According to DFT-r2SCAN, LiMg8Au6 (R-3, rhombohedral) has a density ρ of 7.79 g cm⁻³, a signed distance to the hull of all other phases (positive above) of 32 meV atom⁻¹, a cohesive energy per atom of 2.92 eV atom⁻¹ and an electronic density of states at the Fermi level N(EF) of 0.38 per eV per atom.
At the Boltzmann equation in r2SCAN level, monoclinic palladium diselenide shows a fraction of the phonon thermal conductivity carried by interband tunneling at room temperature (r2SCAN BTE) of 0.72 %, a ratio of maximum to minimum directional lattice thermal conductivity at room temperature from the Boltzmann transport equation with the r2SCAN functional of 2.33, a lowest directional κL at room temperature (r2SCAN, phonon BTE) of 4.92 W/(m·K), an average phonon linewidth-to-frequency ratio at room temperature from the Boltzmann transport equation with r2SCAN of 0.63 % and a r2SCAN direction-averaged lattice thermal conductivity κL at room temperature of 8.3 W/(m·K). In the lab, PdSe2 (Pbca) shows a thermal conductivity of 25.35 W/(m K) (nanostructure, 7.2 nm, in the basal plane, 295 K, micro-Raman thermometry).
According to DFT-r2SCAN, Ca2RuIrO6 (C2/m) has a mean atomic volume of 11.2 Å³ per atom.
At the DFT-r2SCAN level, Bi2(SeO3)3 (P21/c) shows a density ρ of 6.07 g cm⁻³, a signed distance to the hull of all other phases (positive above) of -50 meV atom⁻¹ and a cohesive energy per atom of 3.75 eV atom⁻¹.
According to DFT-r2SCAN, CuMg2GaTe4 (I-42m, tetragonal) has a magnetic moment of 0.00 μ_B/atom.
At the DFT-r2SCAN level, olivine-type Mg2SnS4 shows a lattice thermal conductivity along the most conductive direction at room temperature (BTE, r2SCAN) of 3.47 W/(m·K).
At the Boltzmann equation in r2SCAN+U level, Ca2FePtO6 (P21/c) (remark: without scattering by electrons or spins) shows a κL,max/κL,min at room temperature from the r²SCAN+U phonon BTE of 1.13, a lattice thermal conductivity along the least conductive direction at room temperature (BTE, r2SCAN+U) of 5.03 W/(m·K) and an average lattice thermal conductivity at room temperature (r2SCAN+U) of 5.27 W/(m·K).
At the DD-r2SCANH with spin-orbit coupling level, Cs3SCl (Pnma, orthorhombic) shows a calculated energy band gap of 3.72 eV.